| formula | space group | system | observed | theory | remark | ω_max(Γ) [cm⁻¹] |
|---|---|---|---|---|---|---|
| hafnium telluride (HfTe) | No. 109 | sheared by +6.75% between the [110] and [001] axes | - | MACE-MPA-0 (machine-learned potential) | without LO-TO splitting | 170 |
| BaPbSO6 | P312 | on the lattice of RaPbSO6 | - | PET-MAD-S 1.6 (machine-learned potential) | without LO-TO splitting | 688 |
| BaCdGa intermetallic | No. 194 | in the unit cell of BaCdSn | - | DFT (PBEsol) | without LO-TO splitting | 125 |
| K2SiH6 | No. 225 | - | highest zone-centre phonon = 1739 cm⁻¹ (powder, Raman) | r2SCAN meta-GGA | without LO-TO splitting | 1819 |
| NbNi2Al intermetallic | No. 123 | - | - | DFT (PBEsol) | without LO-TO splitting | 329 |
| gallium tin antimonide (GaSnSb) | No. 164 | - | - | HSE06 hybrid DFT | without LO-TO splitting | 246 |
| Ba2CaWO6 | I4/m | - | highest zone-centre phonon = 834 cm⁻¹ (powder, Raman) | r2SCAN meta-GGA | without LO-TO splitting | 830 |
| MgYAu2Hg2 intermetallic | No. 164 | - | - | r2SCAN meta-GGA | without LO-TO splitting | 223 |
| Sn5GeSi3C | No. 8 | -3% isotropic strain within the (001) plane | - | PET-OMat-S (machine-learned potential) | without LO-TO splitting | 530 |
| MgRuO4 | Pnc2 | -0.8% biaxial strain in the (001) plane | - | DFT (PBEsol) | without LO-TO splitting | 725 |
| InGaSTe | P-3m1 | -1% biaxial strain in the (0001) plane | - | rVV10 | without LO-TO splitting | 255 |
| Cs3RbAs4H4 | P1 | at 3 GPa | - | HSE06 hybrid DFT | without LO-TO splitting | 2041 |
| CsRbOsO2F4 | No. 8 | -3% isotropic strain within the (001) plane | - | r2SCAN meta-GGA | without LO-TO splitting | 954 |
| GeSnS2Se2 | No. 8 | in the unit cell of ZrSnS2Se2 | - | rVV10 | without LO-TO splitting | 284 |
| silver bismuth sulfide (AgBi3S6) | No. 2 | - | - | r2SCAN meta-GGA | without LO-TO splitting | 325 |
| SiO2 | P6322 | +3.38% shear strain between [11-20] and [1-100] | unstrained SiO2 (rutile (stishovite), P42/mnm): highest zone-centre phonon = 967 cm⁻¹ (Raman scattering) | r2SCAN+D4 | without LO-TO splitting | 1249 |